Calculated properties

In the lab, Ag2PdO2 (Immm) shows a = 3.008, b = 4.555, c = 9.898 Å (diffraction, on the paper's own axes). At the PBEsol level, orthorhombic Ag2PdO2 in #71 shows a lattice constant b of 4.500 Å and a lattice parameter c of 9.924 Å.

At the revTPSS level, hexagonal Y5Pb3 in #193 shows a net magnetic moment μ of 0.0 μ_B/atom.

Measurements on Ba2YCu3O7 (Pmmm) find a volume of 13.30 Å³/atom (diffraction). According to MS2, YBCO (Ba2YCu3O7) has a cell volume per atom of 13 Å³/atom.

According to r2SCAN0, orthorhombic CsGdCdSe3 in #63 has a spin magnetic moment μ_S on the gadolinium atom of 7.04 μB.